Computed values

Mo2VTiN4 (space group P-6m2) by HSE06 hybrid DFT (remark: doubtful: it includes the strain energy of another functional's geometry) → formation energy -0.90 eV/atom
In3AlN2As2 (space group Cm), (010) surface, 7.3 Å film by r2SCAN meta-GGA → E_vac − E_VBM 4.92 eV
Sc4CoCu3 (space group P4/mmm) by r2SCAN meta-GGA → theoretical electronic band gap 0.00 eV
MgCdSSe (space group Pm), neutral Se vacancy (next to 3 Cd and 1 Mg), 32-atom cell, from the pure elements by r2SCAN meta-GGA → formation enthalpy 3.14 eV
O1-NiO2 (space group P-3m1), Br substituting for O, 16.7% Br by r²SCAN+rVV10 → total spin moment per cell 1 Bohr magnetons, maximum atom-resolved spin moment 0.355 Bohr magnetons
TaS2H (space group R3m), Va_S⁰ (site 2 of 2), 28-atom supercell by r²SCAN+D3(BJ) → mean outward NN displacement Δr around the defect -0.141 Å, maximum displacement of a host atom from its unrelaxed position 0.351 Å
Ca3Na6Ge3SeBr17 (space group P1) by r2SCAN meta-GGA → theoretical max. energy gap near E_F 2.838 eV, theoretical gap between the highest occupied and lowest unoccupied levels 0.590 eV
NaC4N3 (space group P-1), P_N (site 1 of 3), on 1 of 18 sublattice sites by r2SCAN meta-GGA (remark: doubtful: the cell isn't fully relaxed) → substitution energy 1.61 eV
β-ZnP2 by r2SCAN meta-GGA → lattice parameter along the a axis 8.810 Å, b 7.264 Å, lattice constant c 7.534 Å; vs measured: a = 8.863, b = 7.288, c = 7.56 Å (on the paper's own axes)
WSnPtS6 (space group C2) by r²SCAN+rVV10 → lattice parameter along the a axis 6.271 Å, b 10.86 Å, lattice constant c 5.622 Å, mass density 5.984 g/cm3, mean nearest-neighbour distance 2.429 Å, mean bond length at the W site for 6-fold coordination 2.405 Å
CuClI (space group P-1), (100) face, slab thickness = 16.2 Å by PBEsol+D3(BJ) → theoretical electronic band gap 0.00 eV
MoP2 (space group Cmc21), Gd_Mo, on 1 of 12 sublattice sites by r2SCAN meta-GGA → electronic density of states near the Fermi level (within about 0.4 eV) 0.225 states/eV per atom, spin polarization ratio near the Fermi energy -2.71 %, total spin moment per cell 7.244 Bohr magnetons, maximum atom-resolved spin moment 6.797 Bohr magnetons
Pt5Ti5Ge2Si3 (space group Imm2) by HSE06 hybrid DFT → lattice parameter along the a axis 4.157 Å, b 20.79 Å, lattice constant c 5.883 Å
Au3AgLa6 (space group Amm2) by DFT (PBEsol) → longitudinal sound speed in the polycrystalline material 2.856 km/s, aggregate shear-wave velocity V_S 1.484 km/s, θ_D from the mean sound velocity 164.9 K
In2AuCoSb2 (space group R-3m), (11-20) surface, 4.4 Å film by DFT (PBEsol) → surface energy σ 0.75 J/m²
Ag12SrBa2 (space group Fmmm) by MACE-MPA-0 (machine-learned potential) → formation energy -0.15 eV/atom